DFT results

YPd5Al4 [P4/mmm], -0.75% uniaxial strain along [100]; r²SCAN; computed band gap 0.00 eV
Zn<sub>2</sub>MgF<sub>6</sub> [P-31m]; DD-r²SCANH; computed band gap 10.27 eV
LuLiO<sub>2</sub> [I4<sub>1</sub>/amd], (110) biaxial strain, ε = +0.75%; r²SCANh; computed band gap 5.47 eV
GeSb<sub>4</sub>Se<sub>7</sub> [P-3m1], +1.5% strain applied along the [1-100] axis; HSE06; computed band gap 0.34 eV
NpO2F2 [R-3m], +3% uniaxial strain along [11-20]; HISS; computed band gap 5.40 eV
Cu<sub>3</sub>Sr<sub>2</sub>O<sub>5</sub> [Cmmm], +0.8% strain applied along the [100] axis; PBEsol; computed band gap 0.00 eV
SnTiO3 [Amm2]; HSE06; computed band gap 2.25 eV; vs measured: SnTiO3 (R-3): band gap = 1.82 eV (powder, diffuse reflectance)
C<sub>6</sub>H<sub>4</sub>N<sub>2</sub>Se [P2<sub>1</sub>/c], P = 1.5 GPa; HSE06+D3(BJ); computed band gap 4.20 eV
NO<sub>2</sub> [P-1], P = 1.5 GPa; RS-DDH; computed band gap 6.16 eV
InGa3Al4N8 [P3m1], at 12 GPa; HSE06; computed band gap 2.76 eV
V<sub>3</sub>Si<sub>2</sub>C<sub>2</sub>N<sub>3</sub> [R3m]; PBEsol+DMFT; computed band gap 0.00 eV
H<sub>8</sub>Zn<sub>3</sub>P<sub>2</sub>O<sub>12</sub> [P2<sub>1</sub>/c]; TPSSh; computed band gap 5.33 eV
ordered W<sub>0.75</sub>Mo<sub>0.25</sub>O<sub>3</sub> [I4mm], (110) biaxial strain, ε = +2%; evGW0@PBEsol; computed band gap 1.36 eV
Zr<sub>3</sub>CaSr<sub>2</sub>O<sub>9</sub> [Pm]; r²SCAN+D3(BJ); computed band gap 4.37 eV
C<sub>13</sub>H<sub>10</sub>N<sub>4</sub>O<sub>5</sub> [C2]; HLE16; computed band gap 1.82 eV
cubic perovskite HfPbO<sub>3</sub>; WC; computed band gap 2.39 eV; vs measured: HfPbO3 (perovskite, Pbam): band gap = 3.4 eV (optical measurement)
W<sub>3</sub>TaS<sub>7</sub>Te [P3m1]; optB86b-vdW; computed band gap 0.00 eV
Cu<sub>2</sub>InYTe<sub>4</sub> [P2/m]; r²SCAN (remark: doubtful: the gap is so narrow that the bands may be crossed or inverted); computed band gap 0.14 eV
CoB [P-6m2], on the lattice of RuB; SCAN; computed band gap 0.00 eV; vs measured: unstrained CoB (Pnma): band gap = 0 eV (a metal, no gap)
Bi<sub>2</sub>Sb<sub>2</sub>Se<sub>3</sub>Te<sub>3</sub> [R3m], R3m ordered phase, 0% dissimilar pairs; HSE06+D3(BJ); computed band gap 0.37 eV
ordered Zr<sub>0.5</sub>Ti<sub>0.5</sub>S [Pmma]; PBEsol; computed band gap 0.00 eV
Mn<sub>3</sub>BeTe<sub>4</sub> [P-4m2], lattice fixed to that of BeZn<sub>3</sub>Te<sub>4</sub>; r²SCAN (remark: doubtful: the gap is so narrow that the bands may be crossed or inverted); computed band gap 0.10 eV
CaZnSiGeN4 [I-4], +1% biaxial strain in the (001) plane; rVV10; computed band gap 2.18 eV
NiPt<sub>2</sub>Fe<sub>3</sub>Mn<sub>2</sub> [Pmm2], P = 3 GPa; HSE06 (remark: not the ground state; doubtful: it relaxed to a cell whose proportions differ from the given one's by over 8%); computed band gap 0.00 eV